Calculations on YAsS₄ (P1̄, triclinic) with rev-vdW-DF2 (remark: doubtful) yield a hole conductivity effective mass (directional harmonic mean) of 1.601 m₀.
With hybrid DFT (HSE06), we obtain for an Y₂Se₃(010) slab (C2/c, monoclinic) (18.0 Å film) an average nearest-neighbor distance ⟨d_NN⟩ of 2.774 angstrom, a height difference between the highest and lowest nuclei in the film of 16.13 angstrom and a minimum nearest-neighbour distance of 2.681 angstrom.
Calculations on Zn substituting for Ag (Zn_Ag) in AgPt₄La (F4̄3m, cubic) (1 in 8) with PET-OMAD-S (machine-learned potential) yield a substitution energy of -0.49 eV.
Calculations on AlCo₂Ta (Fm3̄m, cubic) with hybrid DFT (HSE06) yield a density of states within about 0.4 eV of the Fermi energy of 0.160 states/eV per atom and a largest local spin magnetic moment μ_spin of 1.348 μ_B. In experiments on AlCo2Ta (Fm-3m), the ordered moment is 0.75 μB (for Co).
Calculations on Hg₆S₅Te (C2, monoclinic) with r²SCAN+D3(BJ) (remark: doubtful: two programs disagree under rev-vdW-DF2) yield a computed widest gap in the density of states around E_F of 0.930 eV and a computed highest occupied to lowest unoccupied eigenvalue gap of 0.930 eV.
With DFT (r2SCAN), we obtain for the (100) surface of Sr2CoTcO6 (I4/m) (5.5 Å film) (remark: not the ground state) an average nearest-neighbor distance ⟨d_NN⟩ of 1.937 angstrom, a height difference between the highest and lowest nuclei in the film of 5.333 angstrom and a minimum nearest-neighbour distance of 1.735 angstrom.
Calculations on SrSb₂ (P2₁/m, monoclinic) with DFT-PBEsol yield a lattice parameter along the a axis of 4.833 angstrom, a length of lattice vector b of 4.309 angstrom, a c-axis lattice parameter of 8.967 angstrom, a density of 6.044 g/cm3, an average nearest-neighbor distance ⟨d_NN⟩ of 3.077 angstrom and a conventional unit-cell parameter β of 103.0 degrees. In the lab, it shows a = 4.887, b = 4.28, c = 9.177 Å (experimental cell quoted from ICSD entry 52307, on the paper's own axes).
Calculations on the (110) surface of Sc3BiTe2 (I4/mmm) (8.8 Å film) with r²SCAN+D3(BJ)-ATM yield a density of states within about 0.2 eV of the Fermi energy of 0.503 states/eV per atom.